Computed values

We ran PBE+D3(BJ) on trigonal HfZrSn₂S₈ (P3m1, no. 156) and found that its K_0 is 37 GPa.
When rhombohedral In₂ScAl₂N₅ (R3m, no. 160) is calculated with DFT (PBEsol), the electron effective mass m* is 0.21 m₀.
We ran PET-OMAD-S (machine-learned potential) on NbTaSi2 (Amm2) and found that its lowest zone-center optical phonon frequency (negative if imaginary) is 114.6 cm-1.
We ran SevenNet-l3i5+D3(BJ) (machine-learned potential) on SnGeSi2O8 (Pm) and found that its formation enthalpy is -2.1 eV/atom.
When L12 MnPd₃ is calculated with r2SCAN meta-GGA, the N(E) within ~0.2 eV of E_F is 0.781 states/eV per atom, the average electron speed at the Fermi level is 4.160 10⁵ m/s, the spin polarisation in the vicinity of the Fermi level is -33.93 % and the max. atomic spin moment m_s is 4.150 μ_B. In the lab, MnPd3 (tetragonal, I4/mmm) shows an ordered moment of 4.1 μB (for Mn, 77 K).
When monoclinic Ti₂SnMoS₈ (C2/m, no. 12) is calculated with DFT (PBE) (remark: doubtful: it includes the strain energy of another functional's geometry), the formation enthalpy is -0.8 eV/atom.
We ran DFT (PBEsol) on B2 CuZn and found that its N(E) within ~0.2 eV of E_F is 0.245 states/eV per atom and its average electron speed at the Fermi level is 13.53 10⁵ m/s.
When body-centered cubic Mo is calculated with optB88-vdW, the volume per atom is 16 Å³ per atom. When it is measured, the volume is 15.58 Å³/atom (diffraction).
When HfZr2SnSe8 (I-4) is calculated with DFT (PBE) (remark: doubtful: it includes the strain energy of another functional's geometry), the formation enthalpy is -0.9 eV/atom.
We ran RPBE+D3 on rhombohedral OICl (R-3, no. 148) and found that its hole effective mass (harmonic mean over directions) is 1.218 m₀.
We ran EAM (force field) on orthorhombic CoNiCu (Imm2, no. 44) and found that its volume per atom is 11 Å³ per atom.
We ran DFT (PBE) on cubic LuYCo₄ (F-43m, no. 216) (spin-polarized, FM) and found that its a-axis length is 7.114 Å, its crystallographic density D_x is 9.216 g cm⁻³ and its mean nearest-neighbour distance is 2.654 Å.
When orthorhombic SbSBr (Pnma, no. 62) (ε_biax = +2% in the (010) plane, all other strains zero) is calculated with PBE+D3(BJ) (remark: doubtful: the k-points may have missed a band edge, or a crossing of bands), the electron effective mass m* is 0.40 m₀.
When tetragonal Cr₂MnB₂ (P4/mbm, no. 127) is calculated with MACE-MPA-0 (machine-learned potential) (remark: not the ground state), the lowest zone-center optical phonon frequency (negative if imaginary) is 161.6 cm-1.
We ran Stillinger-Weber (force field) on 18R-ZnS and found that its volume per atom is 20 Å³ per atom. Experimentally, ZnS (4-layer polytype, P63mc) has a volume of 19.81 Å³/atom (diffraction).
We ran MACE-MPA-0 (machine-learned potential) on Cs2AuYI6 (P4/mmm) and found that its formation enthalpy is -1.3 eV/atom.